Simulation summary

## GaCd3 (R-3m)
LAK results
mean atomic volume: 23.3 Å³/atom

## SnGeSe2 (Pmc2_1), +1% (001) biaxial strain
LDA results
mean atomic volume: 24.1 Å³/atom

## MoCoBa2O6 (P4/mmm)
PBEsol results
mean atomic volume: 12.9 Å³/atom
experiment: MoCoBa2O6 (Fm-3m): volume 13.22 Å³/atom (diffraction)

## AlCrTaC (P-3m1), P = 10 GPa
MACE-MPA-0 (machine-learned potential) results
mean atomic volume: 12.5 Å³/atom

## Pd3PtSiGe3 (Pm)
PET-MAD-S 1.6 (machine-learned potential) results
mean atomic volume: 15.9 Å³/atom

## rhombohedral TiBaO3 (R3m), P = 15 GPa
rigid-ion Morse (force field) results
mean atomic volume: 11.9 Å³/atom
experiment: TiBaO3 (R3m) at ambient pressure: volume 12.83 Å³/atom (diffraction)

## rock-salt VC (Fm-3m), -2% biaxial strain in the (001) plane
PET-OMat-S (machine-learned potential) results
mean atomic volume: 8.7 Å³/atom
experiment: unstrained VC (Fm-3m): volume 9.14 Å³/atom (diffraction)

## Al2WTi (Pmmm)
PET-OMat-S (machine-learned potential) results
mean atomic volume: 15.7 Å³/atom

## SiGe3 (P3m1), +1% (0001) biaxial strain
PBE results
mean atomic volume: 23.4 Å³/atom

## ScGaO3 (R-3)
PBE results
mean atomic volume: 11.0 Å³/atom

## AlInScN3 (P3m1), -4.5% [1-100] uniaxial strain
PET-OMAD-S (machine-learned potential) results
mean atomic volume: 10.4 Å³/atom

## TiHfSr2O6 (Pmm2), +1% [010] uniaxial strain
PBEsol results
mean atomic volume: 13.0 Å³/atom

## Cu2FeSnS4 (I-42m)
PBE results
mean atomic volume: 20.1 Å³/atom
experiment: volume 19.91 Å³/atom (diffraction)

## SnSi7 (R3)
MACE-MPA-0 (machine-learned potential) results
mean atomic volume: 19.9 Å³/atom

## MgZn2O3 (Cm)
rigid-ion Morse (force field) results
mean atomic volume: 11.8 Å³/atom

## ZnCdTe2 (P3m1), -1.5% (0001) biaxial strain
PBEsol results
mean atomic volume: 30.1 Å³/atom